HSE06 hybrid DFT predicts that AgP2 (P21/c, monoclinic) has a calculated smallest direct gap of 1.35 eV. r2SCAN meta-GGA gives PbLuCuS3 (Cmcm, orthorhombic) an enthalpy of formation of -1.3 eV/atom. the Bethe-Salpeter equation (on r2SCAN's bands) predicts that Cs2PdCl6 (Fm-3m, cubic) has a Bethe-Salpeter binding energy Eb of the first singlet exciton of 1.561 eV, a first bright exciton energy above S1 of 1057 meV, an energy difference ΔE between the first non-dark singlet state and the lowest singlet state of 1057 meV, a total oscillator strength f_tot of the first bright exciton of 0.74 per nm³, a f_osc (first bright exciton, optimal polarization) of 0.7 per nm³ and a singlet–triplet energy gap ΔEST of 337.5 meV. DFT (PBEsol) gives Ba2NbO4 (I4/mmm, tetragonal) a density of 6.52 g cm⁻³ and a DOS at the Fermi level of 0.37 per eV per atom. r2SCAN, from the optical spectrum gives La2YBi3Te2 (I4/mmm) (wavelength: 633, thickness: 10) a Drude plasma frequency of 4.47 eV. r2SCAN meta-GGA gives Ba2ThTiO6 (R-3, rhombohedral) a static dielectric constant of 48. a constant relaxation time in r2SCAN with spin-orbit coupling gives Zr3I2Br4 (Cm, monoclinic) (temperature: 300, doping: 20) a constant-relaxation-time thermoelectric power for 10²⁰ electrons/cm³ at 300 K of -194 μV K⁻¹ and a thermopower at 300 K for hole doping of 10²⁰ cm⁻³ within the constant scattering time approximation of 151 μV K⁻¹. a calculation of effective masses (r2SCAN on HSE06's structure, without spin-orbit coupling) predicts that Ruddlesden-Popper Ba2SnO4 has a direction-averaged hole mass of 2.19 m_0, an electron effective mass for density of states calculations of 0.40 m_0, an electron effective mass in the lightest direction of 0.40 m_0, an electron effective mass in the heaviest direction of 0.42 m_0, a vertical energy gap from the conduction band edge to the next band up of 1.29 eV and a hole density-of-states effective mass of 5.68 m_0. a calculation of effective masses (r2SCAN on HSE06's structure, without spin-orbit coupling) gives GaBN2 (I-42d, tetragonal) a direction-averaged hole mass of 0.88 m_0, an electron effective mass for density of states calculations of 0.38 m_0, an electron effective mass in the lightest direction of 0.33 m_0, an electron effective mass in the heaviest direction of 0.51 m_0, a vertical energy gap from the conduction band edge to the next band up of 1.05 eV and a r2SCAN DOS effective mass of holes of 1.04 m_0. r2SCAN+rVV10 predicts that BaMg2CoH8 (R-3m, rhombohedral) has a density of 3.54 g cm⁻³, a decomposition energy ΔEd (compound minus competing phases) of 17 meV/atom, a cohesive energy (E_coh) of 2.86 eV/atom and a DOS at the Fermi level of 0.06 per eV per atom. r2SCAN meta-GGA gives Li2CoIn (F-43m) (no spin) a density of 5.41 g cm⁻³, a cohesive energy (E_coh) of 2.49 eV/atom and a DOS at the Fermi level of 0.558 per eV per atom. phonons alone in PBEsol, at 300 K gives Sc4CS3 (R-3m) an electronic mean free path ℓ at T = 300 K of 7.1 nm. HSE06 hybrid DFT predicts that thortveitite-type In2Ge2O7 (C2/m, monoclinic) has a calculated electronic band gap of 3.9 eV. Measurements on it find a band gap of 4.43 eV. r2SCAN meta-GGA predicts that LiMnS2 (I41/amd, tetragonal) has a net spin moment of 1.0 μB/atom. PBEsol, from the optical spectrum predicts that Pd3HgCd2 (P4/mmm, tetragonal) (wavelength: 800, thickness: 10) has a Drude plasma frequency of 6.76 eV. r2SCAN+rVV10 predicts that Ba3Pb5S8 (R-3m, rhombohedral) has an electron effective mass for density of states calculations of 0.49 m_0, an electron effective mass in the lightest direction of 0.32 m_0, an electron effective mass in the heaviest direction of 0.34 m_0, a vertical energy gap from the conduction band edge to the next band up of 0.04 eV, a hole density-of-states effective mass of 0.21 m_0 and a hole effective mass in the lightest direction of 0.22 m_0. r2SCAN meta-GGA predicts that alpha-SnS (Pnma, orthorhombic) has an electron effective mass for density of states calculations of 0.44 m_0, an electron effective mass in the lightest direction of 0.16 m_0, an electron effective mass in the heaviest direction of 0.39 m_0, a vertical energy gap from the conduction band edge to the next band up of 0.87 eV, a hole density-of-states effective mass of 0.76 m_0 and a hole effective mass in the lightest direction of 0.20 m_0. As measured, it has an electron mass of 0.45 m_e (density-of-states, approximate) and a hole mass of 0.95 m_e (orthorhombic, density-of-states). a symmetry test for polarity (on r2SCAN's structure) gives rhombohedral Al4C3 (R-3m) an intrinsic coercive field of 0.0 MV/cm. a learned potential, Reuss's bound at 300 K, on a structure that the potential relaxed and DFT didn't gives Na2TbTlPb4 (P4/mmm, tetragonal) a MLIP-predicted bulk modulus (Reuss average) at 300 K of 36.6 GPa. r2SCAN meta-GGA gives SrNbO3 (Pnma, orthorhombic) a spectral width of the transparent region above the lowest plasmon frequency of 2.72 eV, a spectral width of the hyperbolic region of 0.00 eV, a chroma in the L*a*b* color space of 88, a L* of 62, a colour coordinate a* of 48 and a b* color value (+ yellow, − blue) of 73. r2SCAN meta-GGA predicts that La2Th (P63mc, hexagonal) has an enthalpy of formation of 0.0 eV/atom. r2SCAN meta-GGA predicts that Co3RhP8 (P1, triclinic) has an enthalpy of formation of -0.6 eV/atom. r2SCAN+rVV10 gives Hg5O (R-3m, rhombohedral) a spectral width of the hyperbolic region of 0.54 eV, a chroma in the L*a*b* color space of 11, a L* of 76, a colour coordinate a* of -6, a b* color value (+ yellow, − blue) of -9 and a smallest principal plasma frequency ħω_p of 4.59 eV. r2SCAN+rVV10 gives Li3Be2I7 (C2, monoclinic) a mean refractive index change per unit pressure of 47.77 10⁻³ per GPa, a highest photoelastic stress coefficient of 13.25 per TPa, a max. AOFM for longitudinal acoustic waves of 49.95 10⁻¹⁵ s³/kg and a max. Brillouin FOM (n⁷p²/ρv) of 506 10⁻⁹ m² s/kg. a learned potential, Reuss's bound at 300 K, on a structure that the potential relaxed and DFT didn't gives NaMo3Te3 (P63/m) a MLIP-predicted bulk modulus (Reuss average) at 300 K of 32.7 GPa. r2SCAN meta-GGA predicts that BaZn2Ge2 (I4/mmm, tetragonal) has a decomposition energy ΔEd (compound minus competing phases) of -32 meV/atom and a DOS at the Fermi level of 0.16 per eV per atom. r2SCAN+rVV10 gives InI (Cmcm, orthorhombic) a net spin moment of 0.0 μB/atom. r2SCAN meta-GGA gives LiGe (I41/amd, tetragonal) a volume per atom of 16 A^3/atom. In experiments on LiGe (I41/a), the volume is 17.23 Å³/atom (293 K, diffraction). DFT (PBE) gives BaCa2PtAu3 (Imm2, orthorhombic) a net spin moment of 0.0 μB/atom. r2SCAN meta-GGA gives YCl3 (P63/m) a density of 3.34 g cm⁻³ and a cohesive energy (E_coh) of 4.61 eV/atom. Experimentally, YCl3 (C2/m) has a density of 2.67 g/cm³ and a cohesive energy of 4.64 eV per atom (heats of formation). r2SCAN+D4, averaged at 300 K predicts that Cu3AuI4 (P-43m) has a direction-averaged hole mass of 0.82 m_0. r2SCAN meta-GGA predicts that LiMg4AlP4 (C2/m) (gap: HSE06, wavelength: 589, thickness: 500) has a calculated Kane energy at the minimum direct band gap of 0.12 eV.